rVV10 run on C12H36Br2P4Tc (space group I-42m) finished: density of states within about 0.4 eV of the Fermi energy = 0.056 states/eV per atom, spin polarization near the Fermi level = -83.76 %, maximum local spin moment = 0.699 μ_B
r2SCAN run on Ti8Fe6IrPt (space group I4/mmm), -1% biaxial strain in the (110) plane finished: density of states within about 0.4 eV of the Fermi energy = 0.728 states/eV per atom, ΔE vs. the undeformed cell = 3.286 meV/atom, mean in-plane stress σ_∥ (positive = tensile) = -3.853 GPa
BLYP run on ordered SnHg3Se3Te0.5S0.5 (space group Imm2) finished: density of states within about 0.4 eV of the Fermi energy = 0.283 states/eV per atom
PBEsol run on ordered Ag2In0.5Ga0.5 (space group Cmcm) finished: density of states within about 0.4 eV of the Fermi energy = 0.239 states/eV per atom
HSE06 run on Ag3CdTi4Zr4 (space group I4mm), fixed Zr4Ti4CuAg3 cell finished: density of states within about 0.4 eV of the Fermi energy = 0.485 states/eV per atom
PBEsol run on FeCr2S4 (space group Fd-3m) finished: density of states within about 0.4 eV of the Fermi energy = 0.518 states/eV per atom, spin polarization near the Fermi level = 78.37 %, maximum local spin moment = 2.805 μ_B; vs lab value: ordered moment 4.2 μB (powder, for Fe, neutron diffraction)
SCAN+rVV10 run on Zn8Mn3Hf (space group P3m1) finished: density of states within about 0.4 eV of the Fermi energy = 0.502 states/eV per atom, spin polarization near the Fermi level = -49.03 %, maximum local spin moment = 3.974 μ_B
PBEsol run on ordered Sc2MnFeSi1.5Ge0.5 (space group Pm), under biaxial strain of -3% in the (010) plane finished: density of states within about 0.4 eV of the Fermi energy = 0.865 states/eV per atom, spin polarization near the Fermi level = -31.87 %, maximum local spin moment = 1.880 μ_B, ΔE vs. the undeformed cell = 6.292 meV/atom, mean in-plane stress σ_∥ (positive = tensile) = -1.543 GPa